First-principles data

When Nb(NS₂)₈(AsF₆)₇F₆ (C2/m, no. 12) is calculated with rev-vdW-DF2, the density is 2.79 g/cm^3 and the decomposition energy (negative if stable) is 65 meV atom⁻¹. We ran r2SCAN+rVV10 on Mn3Pd5Sn2 (R-3m) and found that its formation energy from the elements is -0.53 eV per atom. When Li₅Ca₂Zn₁₂ (R3̄m, no. 166) is calculated with r2SCAN+rVV10, the formation energy from the elements is -0.21 eV per atom. When a NbAl(010) slab (Cmmm, no. 65) is calculated with r²SCAN, the H adsorption energy (r2SCAN) is -0.248 eV. When neutral V_Ag in Ag₂GeTe₂S (Cmc2₁, no. 36) (Ag-rich) is calculated with r²SCAN, the defect formation enthalpy ΔHf is 0.36 eV. When an AgCdGaTe₃(110) slab (I4̄2d, no. 122) (against: TiO2) is calculated with r2SCAN+rVV10, the IE (semilocal DFT) is 5.19 eV and the electron affinity at the semilocal level is 4.32 eV. When γ′-Fe₃NiN is calculated with r²SCAN, the net magnetization is 1.77 Bohr magnetons per atom. In the lab, it shows a saturation moment per atom of 1.43 μB (powder). When KLi₃Fe(C₂O₄)₃ (R3̄c, no. 167) is calculated with r2SCAN+U, the formation energy from the elements is -1.67 eV per atom. We ran HSE06+D3 on chalcopyrite CdSnAs₂ and found that its calculated band gap Eg is 0.43 eV. Experimentally, it has a band gap of 0.26 eV (chalcopyrite). We ran r2SCAN+U on neutral V_Mn in wolframite-type MnMoO₄ (Mn-rich) and found that its defect formation enthalpy ΔHf is 5.17 eV. When CdAlSbSe (R3m, no. 160) is calculated with HSE06+D3, the net magnetization is 0.00 Bohr magnetons per atom. When CsCl-type ZrRu is calculated with r²SCAN, the bulk elastic modulus is 193 GPa. When elpasolite (K₂NaAlF₆) is calculated with HSE, the calculated Eg^dir is 9.51 eV. When the (001) surface of beta-MgAgSb (P4/nmm) is calculated with r²SCAN, the work function φ is 3.75 eV. When Li₆WN₄ (P4₂/nmc, no. 137) is calculated with r²SCAN, the density is 4.31 g/cm^3 and the cohesion energy is 4.23 eV per atom. We ran HSE on neutral V_O in α-LiGaO₂ and found that its net magnetic moment of the vacancy supercell relative to the pristine supercell is 0.00 Bohr magnetons. When YOS (Cmce, no. 64) is calculated with r²SCAN, the density is 4.57 g/cm^3 and the cohesion energy is 6.20 eV per atom. We ran r2SCAN+rVV10 on a Na₂Sn₂Se₃(001) slab (P2₁/c, no. 14) (remark: perhaps lowered by a distortion) and found that its surface energy σ is 0.38 J/m2. When Ag26MgF27 (Fm-3m) is calculated with r²SCAN, the net magnetization is 0.00 Bohr magnetons per atom. We ran RPBE on a Ni₃Cu(112) slab (I4/mmm, no. 139) and found that its Ead of H using RPBE is -0.43 eV, its energy of adsorption of CH₃ (GGA-RPBE) is 0.80 eV and its RPBE adsorption energy difference ΔE_H − ΔE_CH₃ is -1.23 eV. When a Ti₂NbZn(001) slab (I4/mmm, no. 139) is calculated with learned potential, on a structure that it relaxed and DFT didn't, the CO adsorption energy from a machine learning potential (structure relaxed with that potential, not DFT) is -3.20 eV. When Dy₄HgSe₂ (Cmcm, no. 63) is calculated with r2SCAN+rVV10, the rigidity modulus is 32 GPa and the tensile modulus is 85 GPa. We ran r²SCAN on Zr2TiN (R-3m) and found that its formation energy from the elements is -0.92 eV per atom. When Ti3PdZn2 (P4/mmm) is calculated with r2SCAN+rVV10 (remark: the magnetic order is undecided), the net magnetization is 0.00 Bohr magnetons per atom. When a Cs₄Cu₃F₁₀(101̄) slab (C2/m, no. 12) is calculated with r2SCAN+U+rVV10, the surface energy σ is 0.37 J/m2. We ran r²SCAN on Na₁₅Pb₄ (I4̄3d, no. 220) and found that its volume per atom is 30.3 Å³ per atom. As measured, Na15Pb4 (I-43d) has a volume of 30.89 Å³/atom (diffraction). We ran RPBE on ZrMoSi (Pnma) (remark: +0.83 eV on another face) and found that its RPBE adsorption energy difference ΔE_H − ΔE_OH is 0.29 eV. We ran r²SCAN on CaNb₂O₄ (Pbcm, no. 57) and found that its bulk elastic modulus is 167 GPa. When TlNi₃S₃ (R3̄, no. 148) is calculated with r²SCAN, the formation energy from the elements is -0.41 eV per atom. We ran r²SCAN on Ba3Pt (Cmmm) and found that its density is 4.86 g/cm^3, its decomposition energy (negative if stable) is 52 meV atom⁻¹, its cohesion energy is 3.47 eV per atom and its DOS(EF) is 0.88 per eV per atom. When Sr₃Cu₂In₃ (Cmcm, no. 63) is calculated with r²SCAN, the density is 5.47 g/cm^3, the decomposition energy (negative if stable) is 68 meV atom⁻¹, the cohesion energy is 2.90 eV per atom and the DOS(EF) is 0.65 per eV per atom. We ran r2SCAN+rVV10 on MgZn₂O₃ (Cmc2₁, no. 36) and found that its net magnetization is 0.00 Bohr magnetons per atom.